Calculated properties

At the rev-vdW-DF2 level, TiBiH [P4/nmm, tetragonal] shows an E_form of -0.34 eV atom⁻¹. According to r²SCAN, the (112) face of Fe₂CoAl [Immm, orthorhombic] has an E_ads(O) from r2SCAN of -0.99 eV, an E_ads(C) from r2SCAN of 1.75 eV and an E_ads(C) − E_ads(O) (r2SCAN) of 2.733 eV. At the HSE06+D3 level, HfSe2IBr [C2] shows an E_form of -1.08 eV atom⁻¹. At the r²SCAN, against HSE06's band edges level, a Pd interstitial in wurtzite SiC shows a donor ionisation energy (EC − ED) of 1.98 eV and an acceptor level position above Ev of 2.90 eV. At the r²SCAN level, Bi₂InO₆ [P321, trigonal] shows an elongation of the crystal's equilibrium form of 1, a flatness of the Wulff polyhedron of 1.264, a dominant facet family's share of the equilibrium crystal shape (ECS) area of 47 %, a surface energy weighted by Wulff facet area fractions of 0.80 J/m², a formation energy E_f of 5 nm NPs of -1.096 eV atom⁻¹ and an ECS sphericity of 0.94. At the r²SCAN+rVV10 level, ordered Hf₀.₈₇₅Ti₀.₁₂₅O₂ [P1, triclinic] shows a ρ_calc of 9.90 g/cm3, a decomposition energy (negative if stable) of 31 meV per atom and an E_coh per atom of 7.83 eV atom⁻¹. At the r²SCAN level, CuCdVO₄ [Cmcm, orthorhombic] shows a volume per atom of 12.5 Å³/atom. In experiments on CuCdVO4 (Cmcm), the volume is 12.72 Å³/atom (diffraction). At the DD-r²SCANH with spin-orbit coupling level, BaGa₂O₃S [Imm2, orthorhombic] shows a DD-r2SCANH minimum direct gap minus fundamental gap of 0.00 eV. At the r²SCAN level, CaNi₃Al₂ [Cmmm, orthorhombic] shows a shear modulus of 60 GPa and a Young's modulus of 154 GPa. According to RPBE, the (100) surface of Hf2Zr2O [P4/mmm] has a hydrogen adsorption energy calculated with the RPBE functional of -0.73 eV. According to RPBE against the same mixture relaxed again, CeCu2In [Fm-3m] (compare: mixture) has a ΔE_RPBE vs. competing-phase mixture of 1 meV per atom. At the r²SCAN level, a neutral N vacancy in Hf4ZrN5 [I4/m] (N-rich) shows a defect formation energy of 3.26 eV. According to HSE, Sb₂(TeO₃)₃ [P2₁/c, monoclinic] has a calculated minimum direct energy gap of 4.23 eV, a calculated energy gap including spin-orbit interaction of 4.13 eV, a ρ_calc of 4.55 g/cm3 and a decomposition energy (negative if stable) of 77 meV per atom. According to r²SCAN, ordered Mg₂Zr₀.₅Ti₂.₅O₈ [P1, triclinic] has a total magnetic moment per atom of 0.00 μ_B/atom. At the r²SCAN level, Sn3WO6 [C2/c] shows a high-frequency dielectric constant ε∞ (r2SCAN) of 5.04. According to r²SCAN, Ce2WC2 [P42/mnm] has an E_form of -0.35 eV atom⁻¹.